DFT results

## Ta2CoSi2 in C2/m
optPBE-vdW results
mean density of states in a window of roughly ±0.2 eV centred on EF: 0.493 states/eV per atom

## (010)-oriented AgZnInSe3 surface in Cm, 6.2 Å film
PBEsol results
ionization energy: 5.46 eV

## LuFe4Al8 in I4/mmm
vdW-DF2 results
mean density of states in a window of roughly ±0.4 eV centred on EF: 0.596 states/eV per atom
spin polarisation near the Fermi level: -14.85 %
highest spin magnetic moment among all atomic sites: 1.198 μB
lab value: ordered moment 1.3 μB (for Fe)

## (110)-oriented Pt3Sn4 surface in C2/m, 8.0 Å film
HSE06 results
remark: doubtful: it includes the strain energy of another functional's geometry
surface energy γ: 1.10 J/m2

## (11-20)-oriented SrLaAsS surface in R3m, 4.3 Å film
N12-SX results
computed Eg^dir: 2.353 eV

## LiBaGaP2 in C2/m
PBEsol results
shear sound speed (polycrystalline): 2.686 km/s
θD from elastic constants: 319.2 K

## Hf3Zr3IrSb2 in P31m, substitutional molybdenum impurity at the zirconium site (MoZr), 1 in 9
PBEsol results
substitution energy: 1.93 eV

## 2H-tin(IV) sulfide in P-3m1, free-standing 2D crystal, 5 layers
r²SCAN+rVV10 results
ionization energy: 7.02 eV
lab value: SnS2 (P-3m1): ionisation energy 6.54 eV

## (100)-oriented Sc5Al3 surface in I4/mmm, 10.9 Å film
r2SCAN results
E_vac − EF: 3.48 eV

## NiAs-type magnesium telluride, substitutional tantalum impurity at the magnesium site (TaMg), 1 in 36
AM05 results
remark: doubtful: the moment doesn't fit the electron count, so bands are partly filled on this k-mesh
total magnetic moment per cell: 2.503 μB
highest spin magnetic moment among all atomic sites: 1.427 μB

## SiGe3O8 in P-4
PBEsol results
atomic volume: 15.8 Å³ per atom

## Na3HgF6 in R3
PBEsol results
remark: doubtful: the average over energy may be far from the value at the Fermi level itself, and can even change the other way
mean density of states in a window of roughly ±0.4 eV centred on EF: 0.549 states/eV per atom

## perovskite KUO3, substitutional molybdenum impurity at the uranium site (MoU), 1 in 7
PBEsol results
remark: doubtful
highest spin magnetic moment among all atomic sites: 1.049 μB

## LaAu9Zn3 in P-1, neutral vacant zinc site (VZn) (6-fold site), 26-atom cell, from the pure elements
PBEsol results
formation energy: 0.95 eV

## MgCuAs in P63mc, (10-10) surface, 10.6 Å film
PBEsol results
computed VBM–CBM gap: 0.00 eV

## OsSi2 (osmium disilicide) in Cmce, (001)-oriented surface, 10.3 Å film
PBEsol results
computed VBM–CBM gap: 0.00 eV
lab value: bulk OsSi2 (orthorhombic, Cmce): band gap 1.4 eV

## MgTi3C in Pm-3m, substitutional copper impurity at the magnesium site (CuMg), 1 in 7
LDA results
mean density of states in a window of roughly ±0.4 eV centred on EF: 0.697 states/eV per atom

## CaMnF6 in C2/m
PET-OMat-S (machine-learned potential) results
remark: without LO-TO splitting
highest-frequency Γ mode without LO–TO splitting: 598 cm⁻¹

## Sr3Pt4Zn4 in I-42m
HSE06 results
mean density of states in a window of roughly ±0.4 eV centred on EF: 0.294 states/eV per atom

## Hg2Zn3Te5 in Cm
EV93 results
reciprocal of the direction-averaged inverse hole effective mass: 0.165 m_e

## (11-20)-oriented HfCuZn surface in P-6m2, 8.6 Å film
r²SCAN+SOC results
computed VBM–CBM gap: 0.00 eV

## MgPt4Zn2Ge in P4/mmm, substitutional nickel impurity at the zinc site (NiZn) (next to 4 Ge and 8 Pt), 12.5% Ni
SCAN+rVV10 results
mean density of states in a window of roughly ±0.4 eV centred on EF: 0.260 states/eV per atom

## CaTi2O4 in Cmcm, substitutional tin impurity at the titanium site (SnTi), 1 in 12
r2SCAN results
substitution energy: 5.66 eV

## Ni5GeAs2 in Immm
HISS results
mean density of states in a window of roughly ±0.2 eV centred on EF: 0.360 states/eV per atom

## (110)-oriented MgRhCuSn surface in F-43m, 8.9 Å film
PBEsol results
surface energy γ: 1.03 J/m2

## VTlF2 in R-3m, (11-20) surface, 4.9 Å film
r²SCAN+D3(BJ)-ATM results
net magnetization: 0.75 μ_B/atom

## LaPtBi (lanthanum platinum bismuthide) in P6_3mc
SG4 results
mean density of states in a window of roughly ±0.4 eV centred on EF: 0.339 states/eV per atom

## M-yttrium orthoniobate, substitutional cadmium impurity at the yttrium site (CdY), 1 in 4
PET-OMat-S (machine-learned potential) results
substitution energy: 8.54 eV

## Sr2CaNbO6 in P2_1/c
WC results
mean density of states in a window of roughly ±0.4 eV centred on EF: 0.965 states/eV per atom

## TiNbMo in P3m1
PBEsol results
mean density of states in a window of roughly ±0.2 eV centred on EF: 1.218 states/eV per atom
Fermi velocity averaged over the Fermi surface: 3.218 10⁵ m/s
shear modulus (VRH average): 46.53 GPa
E_VRH: 128.8 GPa
elastic tensor component C11: 239.8 GPa
elastic tensor component C12: 172.3 GPa

## Sn7SiC4Ge4 in Cm
r2SCAN results
computed VBM–CBM gap: 0.00 eV

## Mg2IrSi2 in P4/mbm, neutral vacant silicon site (VSi), 40-atom cell, from the pure elements
PET-OMAD-S (machine-learned potential) results
formation energy: 2.10 eV